Computed values

HSE06+D3 predicts that Sn$_{3}$Hf$_{2}$S$_{2}$Se$_{8}$ (P3m1) has a volume of 26 Å³ per atom.

PET-OMAD-S (machine-learned potential) predicts that Cu$_{6}$TaTi$_{2}$ (P6/mmm) (pressure: 1.5 GPa) has a volume of 13 Å³ per atom.

rVV10 predicts that CSe$_{2}$ (P4$_{2}$/mnm) (pressure: 3 GPa, input structure: P42/mnm) has a volume of 24 Å³ per atom.

r2SCAN meta-GGA predicts that LaCuPb (P63mc) has a volume of 25 Å³ per atom.

rVV10 predicts that AgNCO (Cm) has a volume of 15 Å³ per atom.

r2SCAN meta-GGA gives Al$_{3}$Sc$_{9}$SO$_{2}$ (P-3m1) a volume of 18 Å³ per atom.

Experimentally, C26H10F2N4S2 (P-1) at ambient pressure has a volume of 11.63 Å³/atom (298 K, diffraction). rVV10 gives C$_{26}$H$_{10}$F$_{2}$N$_{4}$S$_{2}$ (P-1) (pressure: 4 GPa) (remark: doubtful: the cell isn't fully relaxed) a volume of 9 Å³ per atom.

r2SCAN+D3(BJ)-ATM gives C$_{4}$H$_{9}$NO$_{4}$Se (Pc) (pressure: 3 GPa) a volume of 9 Å³ per atom.

DFT (PBEsol) predicts that SnCdPb$_{2}$Se$_{4}$ (P3m1) has a volume of 34 Å³ per atom.

DFT (PBEsol) predicts that Zn$_{2}$CdBe$_{2}$Se$_{5}$ (I-4m2) has a volume of 21 Å³ per atom.

HSE06 hybrid DFT predicts that In$_{2}$F$_{3}$ (C2/m) (ε$_{biax}$ = +0.75% in the (001) plane) has a volume of 19 Å³ per atom.

r2SCAN+rVV10 gives Al$_{6}$CoLa (P4/mmm) a volume of 18 Å³ per atom.

Experiment gives V2Zn2O7 (C2/m) a volume of 12.71 Å³/atom (diffraction). DFT (PBEsol) gives thortveitite-type V$_{2}$Zn$_{2}$O$_{7}$ a volume of 12 Å³ per atom.

HSE06+D3(BJ) predicts that C16H10ZnN4O2 (P-1) has a volume of 10 Å³ per atom.

Measurements on unstrained C9H5N (P-1) find a volume of 11.57 Å³/atom (173 K, diffraction). r2SCAN+rVV10 gives C9H5N (P-1) (-0.75% biaxial strain in the (001) plane) a volume of 11 Å³ per atom.

HSEsol gives Mo4IrRhNi2 (P4/mmm) a volume of 13 Å³ per atom.